Simulation summary

Formula  Symmetry  Method  Volume per atom [A^3/atom]  measured
AuVS2  P63/mmc  r²SCAN  17.2  volume 16.49 Å³/atom (diffraction)
CsMnSb2  I4/mmm  GGA-PBE  34.9  -
TaB2  R-3m  GGA-PBE  9.8  TaB2 (P6/mmm): volume 8.90 Å³/atom (diffraction)
Zr5Ni4Al  P4/m  r²SCAN  17.0  -
CaB2C2  P4/mbm  r²SCAN  10.7  -
Rb3Mg2F7  I4/mmm  PBE0  15.3  -
NaBa2CmTe4  I4/mmm  r²SCAN  39.3  -
Hf(AsO4)Cl  P4/nmm  r²SCAN  16.7  -
U4CPO2  C2/m  r²SCAN  16.7  -
CoIr2Pd2  P-3m1  r²SCAN  13.9  -
LiB6C  Amm2  GGA-PBE  7.6  -
RbSbF6  R-3  GGA-PBE  18.5  -
YMgTl  P-62m  GGA-PBE  25.8  volume 24.92 Å³/atom (diffraction)
SmRhBi  P-62m  r²SCAN  22.9  -
Y5Mo2O12  C2/m  GGA-PBE  13.4  volume 13.10 Å³/atom (diffraction)
ThGeSi  P-6m2  r²SCAN  21.6  -
CeFe6Pd9  R-3m  r²SCAN  14.8  -
MnCoB  Pbam  r²SCAN  9.3  -
Na2PtF4  P4/mmm  HSE  14.7  -
NaLa2MnO6  P21/c  GGA-PBE  12.9  -
Li6TeS2  P-62m  HSEsol  16.1  -
Ir2BeAl  Fm-3m  r²SCAN  12.2  -
LiCr2O4  P21/c  r²SCAN  8.8  -
Ba2CuTaO6  Fm-3m  GGA-PBE  13.5  -
Sr2La2Cr3MoO12  C2/m  r²SCAN  11.8  -
NbIBr2Cl  Immm  r²SCAN+rVV10  30.2  -
NaAg2PS4  I-42m  r²SCAN  22.4  -
Al3O4F  P-3  r²SCAN+rVV10  8.9  -
MgIn2Te2I2  P3m1  r²SCAN+rVV10  35.5  -
LiYbAs  P-6m2  r²SCAN  20.3  -
Ca3Hg  Pnma  GGA-PBE  35.6  -
LuNi4SnB  F-43m  r²SCAN  14.4  -